We ran PET-MAD-S 1.6 (machine-learned potential) on cubic CsRbNaAlH6 in F-43m ((001) biaxial strain, ε = -0.5%) and found that its volume is 15.0 Å³/atom.

We ran hybrid DFT (HSE06) on rhombohedral In3Al2As3Sb2 in R3m ((10-10) biaxial strain, ε = +1.5%) and found that its volume is 29.3 Å³/atom.

When tetragonal LaAgZnAl2 in I-4m2 is calculated with r2SCAN+D4, the volume is 20.6 Å³/atom.

When orthorhombic BaCa3O4 in Cmmm is calculated with PBEsol+D3(BJ), the volume is 14.9 Å³/atom.

When cubic Zr6InZn in Pm-3 is calculated with SevenNet-l3i5 (machine-learned potential), the volume is 21.9 Å³/atom.

We ran SevenNet-0 (machine-learned potential) on triclinic In4S2Te3Se in P1 and found that its volume is 33.9 Å³/atom.

We ran rev-vdW-DF2 on rhombohedral VRuCoSi3 in R3m (pressurized to 12 GPa) and found that its volume is 13.4 Å³/atom.

We ran DFT (r2SCAN) on tetragonal TiCoPtGa in I-4m2 (pressurized to 2 GPa) and found that its volume is 13.4 Å³/atom.

We ran DFT (r2SCAN) on cubic Pd2InAl in Fm-3m and found that its volume is 15.9 Å³/atom.

We ran PET-OMat-S (machine-learned potential) on 2H-YCuO2 in P6_3/mmc (-1.6% [0001] uniaxial strain) and found that its volume is 15.5 Å³/atom.

We ran DFT (r2SCAN) on tetragonal AuLi in I4_1/amd and found that its volume is 15.5 Å³/atom.

We ran r2SCAN+rVV10 on cubic magnesium telluride (MgTe) in F-43m and found that its volume is 33.4 Å³/atom. As measured, MgTe (P63mc) has a volume of 32.42 Å³/atom (diffraction).

We ran MACE-MPA-0 (machine-learned potential) on hexagonal YNi3Mn2 in P6/mmm and found that its volume is 14.8 Å³/atom.

We ran BEEF-vdW on monoclinic Ca3La3Rh3PdPt2 in C2 and found that its volume is 24.2 Å³/atom.

When MgHgTe2 in Pmn21 is calculated with AM05, the volume is 32.2 Å³/atom.

When rhombohedral thallous iodate (TlIO3) in R3m is calculated with DFT (PBEsol), the volume is 17.7 Å³/atom.

We ran DFT (r2SCAN) on trigonal RbKAu2Se2 in P-3m1 and found that its volume is 28.3 Å³/atom.

When orthorhombic MgCd2Zn2Se5 in Imm2 is calculated with DFT (PBEsol), the volume is 25.3 Å³/atom.

We ran hybrid DFT (HSE06) on LuScIn4S8 in C2/m (-1% biaxial strain in the (010) plane) and found that its volume is 23.8 Å³/atom.

When Ruddlesden-Popper Ba2SnO4 in I4/mmm (+2% uniaxial strain along [110]) is calculated with rigid-ion Morse (force field), the volume is 16.5 Å³/atom. As measured, unstrained Ba2SnO4 (I4/mmm) has a volume of 16.17 Å³/atom (diffraction).

We ran PET-OMat-S (machine-learned potential) on monoclinic MoCr5 in C2/m and found that its volume is 12.3 Å³/atom.

When orthorhombic SbNbO4 in Cmc2_1 is calculated with DFT (PBEsol), the volume is 13.8 Å³/atom. In experiments on SbNbO4 (Pna21), the volume is 13.47 Å³/atom (diffraction).

When monoclinic MgCd2Ge3As6 in C2 is calculated with HSE12s, the volume is 25.0 Å³/atom.

We ran DFT (r2SCAN) on trigonal MgCdSTe in P3m1 (+0.5% [0001] uniaxial strain) and found that its volume is 29.2 Å³/atom.